formula & symmetry & system & method & remark & result & experiment \\
\hline
SbFeO3 & R3c & +0.5% biaxial strain in the (0001) plane & revTPSS & - & calculated min. direct gap 1.197 eV & - \\
C1 Cr6 Fe6 & #227 & - & GGA-PBE & - & largest on-site spin moment 1.060 μB & - \\
TmPt3Ni12 & P4/mmm & - & GGA-PBE & - & cell length a 3.681 Å; c lattice constant 14.77 Å & - \\
Ge1 Pt1 Si1 V1 & #6 & - & GGA-PBEsol & - & mean atomic volume 14.9 Å³/atom & - \\
V2CSi & R-3m & on the lattice of Ta2CSi & vdW-DF-cx & - & near-Fermi-level density of states (DOS, window half-width ≈ 0.2 eV) 1.126 states/eV per atom; mean magnitude of the group velocity on the Fermi surface 2.698 10⁵ m/s & - \\
Au2 In2 S3 Se1 & #5 & - & r²SCAN & doubtful & hole effective mass (harmonic mean over directions) 1.068 m_0 & - \\
Ca1 O3 Ti1 & #221 & constrained to the SrTiO3 lattice & PBEsol0 & - & calculated VBM–CBM gap 3.86 eV & unstrained Ca1 O3 Ti1 (Pnma): band gap 3.62 eV \\
Co1 Pd1 & #187 & uniaxial strain ε = +1.5% along [0001] & r²SCAN & - & total magnetic moment per atom 1.16 μB per atom & unstrained Co1 Pd1 (alloy, Fm-3m): saturation moment per atom 1.165 μB (magnetic induction) \\
H1 Mo1 & #131 & - & GGA-PBE & - & heat of formation 0.16 eV/atom & - \\
Pb3 S2 Se1 & #139 & +1.6% (001) biaxial strain & GGA-PBE & - & CBM effective mass 0.16 m_0 & - \\
cubic SrTiO3 & #221 & constrained to the BaTiO3 lattice & GGA-PBEsol & - & calculated min. direct gap 2.144 eV & unstrained SrTiO3 (cubic perovskite, Pm-3m): smallest direct gap 3.75 eV \\
Nb1 P2 Ta1 & #174 & - & GGA-PBE & doubtful: it includes the strain energy of another functional's geometry & heat of formation -0.44 eV/atom & - \\